First-principles data

We ran PBEsol on Pt$_3$TiZr$_2$GeSi$_2$ in Imm2 (+0.75% shear deformation between [010] and [001]) and found that its static permittivity is 21.6.

We ran r2SCAN on Ba2SrCaBi2Br2 in R3m and found that its static permittivity is 10.8.

We ran PBEsol on Cd$_4$S$_3$Se in P-4m2 (remark: doubtful) and found that its static permittivity is 10.3.

We ran r²SCAN+D3(BJ) on Be$_2$SeTe in I-42d and found that its static permittivity is 7.9.

When CdIn2SiN4 in I-42m is calculated with PBEsol (remark: doubtful), the static permittivity is 12.7.

We ran r2SCAN on CsHO in Cmc2$_1$ ((001) in-plane biaxial strain of -1.5%) and found that its static permittivity is 11.3.

We ran r2SCAN on Zn$_2$CdCaS$_4$ in Amm2 (uniaxially strained by +1.5% along [100]) and found that its static permittivity is 8.6.

When ZnSrOTe in P6$_3$mc is calculated with r²SCAN+D3(BJ)-ATM, the static permittivity is 10.7.

We ran r2SCAN on Sn$_3$CaSrO$_8$ in Cm and found that its static permittivity is 9.0.

When Mg5S4Te in I-4m2 is calculated with PBEsol, the static permittivity is 7.1.

When rhombohedral Al$_4$C$_3$ in R-3m (+5.4% shear deformation between [0001] and [11-20]) is calculated with r2SCAN, the static permittivity is 16.3.

When CsTiO6I in P312 (-3% biaxial strain in the (0001) plane, other dimensions held) is calculated with PBEsol, the static permittivity is 9.8.

When Ga$_4$Se$_3$S$_5$ in P1 ((001) in-plane biaxial strain of -1.2%) is calculated with r2SCAN, the static permittivity is 9.4.

When TaLuO$_4$ in I4$_1$/a (at the lattice parameters of LuVO$_4$) is calculated with PBEsol, the static permittivity is 33.8. In experiments on unstrained TaLuO4 (M'-type fergusonite, P2/a, P2/c), the static permittivity is 16.2 (ceramic, 300 K, infrared reflectivity fit).

When Rb3ScAl2Sb3H3 in R3 is calculated with r²SCAN+D3(BJ)-ATM, the static permittivity is 9.3.

We ran r2SCAN on GaY$_2$Lu$_2$N$_5$ in R-3m and found that its static permittivity is 67.4.

We ran r2SCAN on Na2AcYTeS3 in Pm and found that its static permittivity is 13.2.

When AlZn$_2$CuS$_4$ in I-4 is calculated with r²SCAN+D4, the static permittivity is 8.2.

When ZnMgSeS in Cc is calculated with r2SCAN, the static permittivity is 7.7.

We ran r2SCAN on BaSb$_2$O$_6$ in C2/m and found that its static permittivity is 10.3.

When CaSr$_3$O$_4$ in Cmmm is calculated with r²SCAN+D3(BJ)-ATM, the static permittivity is 17.6.

When Cd3Zn2S4Se in R3m is calculated with PBEsol (remark: doubtful), the static permittivity is 10.2.

When Cs3TlIn2O6 in C2/m is calculated with r2SCAN, the static permittivity is 14.4.

When La$_4$Te$_2$Se$_2$HF$_3$ in Cm is calculated with PBEsol (remark: doubtful), the static permittivity is 16.7.